{"formula": "V2FeIr9", "sg": "P4/mmm", "xc": "DFT (PBEsol)", "remark": "not the ground state", "theoretical VBM–CBM gap [eV]": 0.0}
{"formula": "orthorhombic BaPdAgBiSb", "sg": "Pma2", "case": "at 6 GPa", "xc": "DFT (PBEsol)", "theoretical VBM–CBM gap [eV]": 0.0}
{"formula": "tetragonal ordered Mg0.2Zn0.8S0.2Te0.8", "sg": "I-4m2", "case": "+3% [110] uniaxial strain", "xc": "DFT-LDA", "theoretical VBM–CBM gap [eV]": 1.2}
{"formula": "hexagonal SrAgZn", "sg": "P-62m", "xc": "hybrid DFT (HSE06)", "theoretical VBM–CBM gap [eV]": 0.0}
{"formula": "orthorhombic MgAsF5", "sg": "Immm", "xc": "hybrid DFT (HSE06)", "theoretical VBM–CBM gap [eV]": 3.4}
{"formula": "AgBaCoH6", "sg": "F-43m", "case": "on the lattice of NaBaCoH6", "xc": "r2SCAN-L", "theoretical VBM–CBM gap [eV]": 2.3}
{"formula": "monoclinic SnAsS3", "sg": "C2/m", "xc": "hybrid DFT (HSE06)", "theoretical VBM–CBM gap [eV]": 1.8}
{"formula": "tetragonal Au5Zn3", "sg": "P4/mmm", "case": "+0.5% biaxial strain parallel to (001)", "xc": "DFT (r2SCAN)", "theoretical VBM–CBM gap [eV]": 0.0}
{"formula": "tetragonal VW8", "sg": "I4/mmm", "case": "+5.4% shear deformation between [100] and [001]", "xc": "DFT (PBEsol)", "theoretical VBM–CBM gap [eV]": 0.0}
{"formula": "AgNiS2", "sg": "P63/mmc", "case": "+2.25% biaxial strain in the (0001) plane, other dimensions held", "xc": "PBEsol+SOC", "theoretical VBM–CBM gap [eV]": 0.0}
{"formula": "CoTi2S4", "sg": "C2/m", "case": "at 6 GPa", "xc": "hybrid DFT (HSE06)", "theoretical VBM–CBM gap [eV]": 0.0}
{"formula": "rhombohedral ScHI2", "sg": "R3m", "case": "+4.5% shear deformation between [1-100] and [0001]", "xc": "M11-L", "theoretical VBM–CBM gap [eV]": 2.3}
{"formula": "orthorhombic ordered Cs0.5Rb1.5PBr5", "sg": "Pmm2", "case": "at 1 GPa", "xc": "DFT (PBEsol)", "theoretical VBM–CBM gap [eV]": 2.1}
{"formula": "monoclinic Ag2HgSiSe2Te2", "sg": "Cm", "case": "ordering with Cm symmetry, 50% of pairs unlike", "xc": "hybrid DFT (HSE06)", "theoretical VBM–CBM gap [eV]": 0.5}
{"formula": "Sr3VN3", "sg": "Cmcm", "xc": "GW (G0W0@HSE06)", "theoretical VBM–CBM gap [eV]": 1.9}
{"formula": "tetragonal Ni5Ag2Sn", "sg": "I4/mmm", "xc": "v2-sregTM", "theoretical VBM–CBM gap [eV]": 0.0}
{"formula": "orthorhombic BaLaCuS2Se", "sg": "Cmcm", "case": "+3% biaxial strain parallel to (100), zero out-of-plane strain", "xc": "hybrid DFT (HSE06)", "theoretical VBM–CBM gap [eV]": 2.1}
{"formula": "B3N2As", "sg": "R32", "case": "-0.75% biaxial strain in the (0001) plane", "xc": "r2SCAN+rVV10", "theoretical VBM–CBM gap [eV]": 1.3}
{"formula": "orthorhombic MoCr5", "sg": "Cmmm", "xc": "DFT (PBEsol)", "theoretical VBM–CBM gap [eV]": 0.0}
{"formula": "tetragonal Ni2Cu2Al3", "sg": "I4mm", "case": "-1.2% biaxial strain parallel to (001)", "xc": "hybrid DFT (HSE06)", "theoretical VBM–CBM gap [eV]": 0.0}
{"formula": "GaAlB2As4", "sg": "Imm2", "xc": "hybrid DFT (HSE06)", "theoretical VBM–CBM gap [eV]": 0.8}
{"formula": "monoclinic ordered Hf0.5Zr0.5Se3", "sg": "Pm", "xc": "HSE06+D3(BJ)", "theoretical VBM–CBM gap [eV]": 1.0}
{"formula": "naquite (iron monosilicide)", "case": "-1.5% biaxial strain parallel to (110)", "xc": "HSEsol", "theoretical VBM–CBM gap [eV]": 1.4, "lab value": "unstrained FeSi (ε, B20, P213): band gap = 0.06 eV"}
{"formula": "hexagonal Zn3S2Se", "sg": "P6_3mc", "case": "at 4 GPa", "xc": "GW (G0W0@r2SCAN)", "theoretical VBM–CBM gap [eV]": 3.3}
{"formula": "Sn2O", "sg": "P42/mnm", "xc": "r2SCAN+SOC", "theoretical VBM–CBM gap [eV]": 0.0}
{"formula": "cubic Laves phase TiCr2", "case": "+1.2% [111] uniaxial strain", "xc": "MGGAC", "theoretical VBM–CBM gap [eV]": 0.0}
{"formula": "trigonal RbCrS2O8", "sg": "P-3", "case": "+1.2% shear deformation between [0001] and [1-100]", "xc": "hybrid DFT (HSE06)", "theoretical VBM–CBM gap [eV]": 5.0}
{"formula": "orthorhombic Fe2Pd6Au", "sg": "Fmmm", "case": "moments aligned ferromagnetically", "xc": "DFT (r2SCAN)", "theoretical VBM–CBM gap [eV]": 0.0}
{"formula": "tetragonal tungsten bronze K0.6Li0.4NbO3", "sg": "P4/mbm", "case": "+1.5% biaxial strain parallel to (110)", "xc": "hybrid DFT (HSE06)", "theoretical VBM–CBM gap [eV]": 3.0, "lab value": "unstrained K0.6Li0.4NbO3 (P4bm): band gap = 3.2 eV (298 K)"}
{"formula": "triclinic C18H10Cl2O2S2", "sg": "P-1", "xc": "r2SCAN0", "theoretical VBM–CBM gap [eV]": 2.8, "lab value": "optical gap = 2.08 eV (295 K, optical spectroscopy)"}
{"formula": "triclinic ordered CsAl0.5Ga0.5C2O6", "sg": "P-1", "xc": "GW (G0W0@HSE06)", "theoretical VBM–CBM gap [eV]": 7.5}
{"formula": "monoclinic Si8Ge3C3Sn2", "sg": "Pm", "case": "at 1.5 GPa", "xc": "DFT (r2SCAN)", "theoretical VBM–CBM gap [eV]": 0.0}